We ran DFT (PBEsol) on Si substituting for Sb (site 4 of 6) in InGaAlSb3 (Pmm2) (1 in 12) and found that its ΔE_sub is 1.0 eV.
We ran rev-vdW-DF2 on copper iron diselenide (P4/nmm) and found that its N(E) within ~0.4 eV of EF is 0.840 states/eV per atom.
When an atomically thin sheet of 1T-platinum(IV) selenide (P-3m1) (2-layer) is calculated with DFT (PBE), the IP is 4.8 eV.
We ran DFT (PBEsol) on the (11-20) surface of Hg4ZnTe5 (R3m) (6.8 Å film) and found that its IP is 5.0 eV.
We ran DFT (PBEsol) on Cu2InGaO4 (P-3m1) (remark: without LO-TO splitting) and found that its highest-frequency Γ mode without LO–TO splitting is 724 cm^-1.
We ran DFT (LDA) on ordered Ge0.5Si0.5O2(110) surface (I4_1md) (8.6 Å thick film) and found that its IP is 8.7 eV.
When TiTaSi2 (titanium tantalum silicide) (P-6m2) is calculated with DFT (PBEsol), the heat of formation is -0.5 eV atom⁻¹.
When In3Sb3SeTe5S3 (Cm) is calculated with PBE+D3(BJ), the ΔE_mix vs. Cm In3Sb3SeTe8 and Cm In3Sb3SeS8 is 22.03 meV/atom.
When the point defect N_S (site 4 of 4) in NbMo3S8 (niobium molybdenum sulfide) (Imm2) (with 6.25% nitrogen) is calculated with DFT (LDA) (remark: doubtful: the average over energy may be far from the value at the Fermi level itself, and can even change the other way), the N(E) within ~0.4 eV of EF is 0.249 states/eV per atom.
When the (001) surface of YbTe (Fm-3m) (15.6 Å film) is calculated with r²SCAN+D4 (remark: 4f levels left out), the IP is 4.9 eV.
When Cd6Te3SSe2 (Cm) is calculated with DFT (r2SCAN), the cell volume per atom is 31 Å³/atom.
We ran HSE06@PBE on an atomically thin sheet of CdI2-type stannic selenide (2-layer) and found that its IP is 6.4 eV.
We ran DFT (PBEsol) on a neutral N interstitial in Ga2NAs (P-4m2) (32-atom cell, from the pure elements) and found that its E_form is 0.4 eV.
We ran MACE-MPA-0 (machine-learned potential) on In2CS (R3m) and found that its cell volume per atom is 21 Å³/atom.
When aluminium arsenide(110) surface (18.2 Å thick film) is calculated with HSE06@PBE, the IP is 5.7 eV. Experimentally, AlAs (F-43m) has an ionisation energy of 6 eV.
When the point defect S_N (next to 3 Mo and 3 Nb) in Nb2MoN3 (niobium molybdenum nitride) (P-6m2) (1-in-12 replacement) is calculated with DFT (PBEsol), the length of lattice vector a is 2.945 Å, the unit-cell parameter c is 8.605 Å, the ⟨dNN⟩ (dopant site, 6-fold coordination) is 2.323 Å and the ΔV_atom/V_atom is 3.602 %.
We ran DFT (PBEsol) on a neutral Fe vacancy in Co2FeAl (Fm-3m) (32-atom cell) (remark: doubtful: the average over energy may be far from the value at the Fermi level itself, and can even change the other way) and found that its N(E) within ~0.4 eV of EF is 0.513 states/eV per atom and its spin polarisation in the vicinity of the Fermi level is -8.96 %.
We ran MACE-MPA-0 (machine-learned potential) on Al2Ga2PAs3 (R3m) and found that its cell volume per atom is 23 Å³/atom.
When GdScO3 (P-3m1) is calculated with MACE-MPA-0 (machine-learned potential), the cell volume per atom is 13 Å³/atom. In the lab, GdScO3 (Pnma) shows a volume of 12.47 Å³/atom (diffraction).
When the (101) face of KNi2Se2 (potassium nickel selenide) (I4/mmm) (3.7 Å thick film) is calculated with DFT (PBEsol), the N(E) within ~0.2 eV of EF is 0.811 states/eV per atom.
We ran DFT (PBEsol) on N substituting for C (next to 3 Si and 1 Ta) in TaSiC2 (P3m1) (under +4.5% of biaxial strain in the (0001) plane (on the ordered crystal's own axes), 25% N) and found that its N(E) within ~0.4 eV of EF is 0.433 states/eV per atom.
We ran DFT (PBEsol) on ordered NiP0.5As0.5(11-20) surface (P-6m2) (3.5 Å thick film) and found that its surface energy σ is 0.8 J/m².
When AlInNSb (P3m1) is calculated with DFT (LDA) (remark: doubtful), the Fermi velocity averaged over the Fermi surface is 3.939 10⁵ m/s.
We ran DFT (r2SCAN) on the point defect V_Si⁰ (next to 2 Ge and 2 Si) in ordered Si0.5Ge0.5 (Cm) (36-atom simulation cell) (remark: doubtful) and found that its net magnetic moment of the simulation cell (spin only) is 0.250 μB and its highest spin moment of any atom is 0.054 μB.